CoMnSmSi2 [I-4m2, No. 119]; DFT-PBEsol; volume 15.2 Å³/atom
NiSbO3F [Cc, No. 9]; r²SCAN+U; density 6.09 g/cm³; energy above competing phases 61 meV/atom
tetragonal YOCl, start: r²SCAN; G₀W₀@r²SCAN; least direct gap by G0W0 from r2SCAN 7.32 eV; excess of the least direct gap over the band gap by G0W0 from r2SCAN 0.03 eV
Nd2CrN2S [Pmmn]; DFT-r2SCAN; formation energy -1.55 eV/atom
chalcopyrite MgSiAs2 [I-42d, No. 122]; DFT-HSE06; calculated band gap 1.82 eV; vs expt.: band gap = 1.83 eV
YKRb2F6 [Fm-3m, No. 225]; DFT-r2SCAN; density 3.39 g/cm³; energy above competing phases 37 meV/atom; cohesive energy 4.72 eV/atom
CoO [P63/mmc, No. 194]; r²SCAN+U; magnetisation 0.00 T; lead of parallel spins over the best other order -62 meV per magnetic atom
TaCsTe3 [Pna21, No. 33]; DFT-PBE; density 6.07 g/cm³; energy above competing phases -51 meV/atom; cohesive energy 3.84 eV/atom; states at Fermi level 0.268 per eV per atom
AlScB2O6 [C2/c, No. 15]; DFT-HSE06; calculated band gap 6.44 eV
BiMnO3 [R3m]; r²SCAN+U+rVV10; largest atomic moment 3.49 μB; magnetisation 0.74 T; size of the spin polarisation at Fermi level 100 %; vs expt.: BiMnO3 (monoclinic perovskite, C2): ordered moment = 3.2 μB (for Mn, 20 K, neutron powder diffraction); BiMnO3 (phase not stated): saturation moment per atom = 0.72 μB (polycrystal, bulk)
BaK2As2 [I4/mmm, No. 139]; DFT-HSE06; volume 32.8 Å³/atom
β-MnO2; DFT-r2SCAN; largest atomic moment 2.39 μB; magnetisation 0.00 T; lead of parallel spins over the best other order -58.7 meV per magnetic atom; vs expt.: ordered moment = 2.34 μB (for Mn)
Re5VB3 [Fmm2, No. 42]; DFT-r2SCAN; density 16.57 g/cm³; energy above competing phases 40 meV/atom; cohesive energy 7.13 eV/atom; states at Fermi level 0.46 per eV per atom
Co4MnSc [P63mc, No. 186]; DFT-r2SCAN; calculated band gap 0.00 eV
Cu2BaSiSe4 [I222, No. 23]; DFT-HSE06; calculated least direct gap 1.50 eV; vs expt.: Cu2BaSiSe4 (P3221): band gap = 2.62 eV (powder)
FeCuF6 [R-3, No. 148], element: Cu; PBEsol+U+V; mean U by linear response 8.53 eV; mean V to the ligands by linear response 1.47 eV; d share of the valence-band top by PBEsol+U+V 13 %
α-CoSO4; DFT-r2SCAN; calculated least direct gap 1.76 eV
Zn3CaSrBa [Amm2, No. 38]; DFT-r2SCAN; net magnetic moment 0.00 μB/atom
AuNdSb [P63/mmc, No. 194]; DFT-PBE; formation energy -0.92 eV/atom
BeB2 [R3m, No. 160]; DFT-PBE; density 2.24 g/cm³; energy above competing phases -12 meV/atom; cohesive energy 5.43 eV/atom; states at Fermi level 0.04 per eV per atom; vs expt.: BeB2 (phase not stated): density = 2.42 g/cm³ (pycnometry)
NiRbI3 [P63/mmc, No. 194]; r²SCAN+rVV10; largest atomic moment 1.41 μB; magnetisation 0.00 T; lead of parallel spins over the best other order -25 meV per magnetic atom
Ca7Ge [Cmcm, No. 63]; DFT-PBE; density 1.94 g/cm³; energy above competing phases 54 meV/atom; cohesive energy 2.31 eV/atom; states at Fermi level 1.08 per eV per atom
CuZn2AlSe4 [I-4]; r²SCAN+rVV10; formation energy -0.78 eV/atom
ThPrAsSe [R3m, No. 160]; r²SCAN+rVV10; formation energy -1.85 eV/atom